{"formula": "δ-Al3Ni2", "sg": "P-3m1", "experimental value": "formation enthalpy = -282.4 kJ/mol, or -0.5854 eV/atom (hexagonal, 298 K)", "xc": "PBE", "formation energy from the elements [eV atom⁻¹]": -0.60}
{"formula": "Ti-Al-Cu compound TiAlCu2", "sg": "P4mm, #99", "xc": "PBEsol", "Debye temperature from elastic constants [K]": 380.9}
{"formula": "CsCl-type RhIn", "experimental value": "volume = 16.32 Å³/atom (diffraction)", "xc": "PBE", "atomic volume [Å³ per atom]": 17.2}
{"formula": "RuS2 (ruthenium sulfide)", "sg": "P42/mnm, #136", "xc": "PBE", "DOS near EF (about ±0.2 eV) [states/eV per atom]": 0.393}